Calculated properties

As measured, unstrained MnRuAs (P-62m) has a volume of 14.76 Å³/atom (diffraction). Calculations on MnRuAs (space group P-62m) (+1.5% biaxial strain in the (0001) plane) with SevenNet-l3i5 (machine-learned potential) yield a volume of 15.1 Å³/atom. Calculations on the Ru-Ni compound RuNi (space group P2/m, no. 10) with PET-OMat-S (machine-learned potential) yield a volume of 12.4 Å³/atom. Calculations on hafnium titanium silicide (HfTi<sub>3</sub>Si<sub>8</sub>) (space group Amm2, no. 38) with DFT (r2SCAN) yield a volume of 14.7 Å³/atom. Calculations on zinc-blende SnC with CHGNet 0.3.0 (machine-learned potential) yield a volume of 16.5 Å³/atom. With DFT (r2SCAN), we obtain for titanium ruthenium aluminum carbide (Ti<sub>5</sub>RuAlC<sub>3</sub>) (space group R3m, no. 160) (+3% strain applied along the [0001] axis) a volume of 12.9 Å³/atom. Calculations on BaSrZr2O6 (space group Fm-3m) (at 4 GPa) with rigid-ion Morse (force field) yield a volume of 14.3 Å³/atom. With DFT-PBE, we obtain for tantalum molybdenum nitride (TaMoN<sub>2</sub>) (space group R-3m, no. 166) a volume of 10.5 Å³/atom. When unstrained ZnGeN2 (Pna21) is measured, the volume is 11.40 Å³/atom (diffraction). Calculations on ZnGeN2 (space group R3m) (-0.8% biaxial strain in the (0001) plane) with PW91 yield a volume of 12.0 Å³/atom. Calculations on BaAl2 (space group Fd-3m) with WC yield a volume of 24.9 Å³/atom. With DFT (LDA), we obtain for CdZnO2 (space group P3m1) a volume of 13.4 Å³/atom. As measured, Pb3P2O8 (C2/c) has a volume of 13.91 Å³/atom (298 K, diffraction). Calculations on β-Pb<sub>3</sub>P<sub>2</sub>O<sub>8</sub> (space group R-3m, no. 166) with DFT-PBEsol yield a volume of 13.3 Å³/atom. When AgGaO2 (Pna21) is measured, the volume is 13.59 Å³/atom (293 K, diffraction). Calculations on silver gallium oxide (AgGaO<sub>2</sub>) (space group R3m, no. 160) with PW91 yield a volume of 14.1 Å³/atom. Calculations on SrBaNBr (space group R3m, no. 160) with PET-MAD-S 1.6 (machine-learned potential) yield a volume of 26.9 Å³/atom. Calculations on TiZrSiGe (space group Pmmm, no. 47) with DFT-PBEsol yield a volume of 16.8 Å³/atom. With PBE+D3(BJ), we obtain for AlBiPAs (space group P3m1, no. 156) a volume of 26.9 Å³/atom. With GFN1-xTB (tight binding), we obtain for Al<sub>2</sub>PAs (space group R3m, no. 160) (+1.5% isotropic strain within the (11-20) plane) a volume of 21.9 Å³/atom. With DFT-PBEsol, we obtain for manganese tungsten antimonide (MnWSb<sub>2</sub>) (space group P-3m1, no. 164) (at p = 3 GPa) a volume of 18.9 Å³/atom. With DFT (LDA), we obtain for Sb<sub>4</sub>S<sub>3</sub>Te<sub>3</sub> (space group Immm, no. 71) a volume of 25.6 Å³/atom. Experiment gives RhTe2 (Pa-3) a volume of 22.27 Å³/atom (diffraction). Calculations on pyrite-type RhTe<sub>2</sub> with PET-OMat-S (machine-learned potential) yield a volume of 23.1 Å³/atom. With DFT-PBE, we obtain for iron manganese telluride (FeMn<sub>3</sub>Te<sub>4</sub>) (space group C2/m, no. 12) a volume of 22.4 Å³/atom. Calculations on W<sub>2</sub>Nb<sub>2</sub>Se<sub>5</sub>Te<sub>3</sub> (space group P3m1, no. 156) (-0.5% isotropic strain within the (0001) plane) with rev-vdW-DF2 yield a volume of 22.8 Å³/atom. With DFT (r2SCAN), we obtain for BiSbO<sub>2</sub>Te<sub>2</sub> (space group Cmmm, no. 65) (at p = 4.5 GPa) a volume of 22.5 Å³/atom. Calculations on Pb2ZrSnO6 (space group P4/mmm) (at 8 GPa) with DFT (r2SCAN) yield a volume of 13.4 Å³/atom. With r2SCAN+rVV10, we obtain for HfGeSi (space group F222) a volume of 16.6 Å³/atom.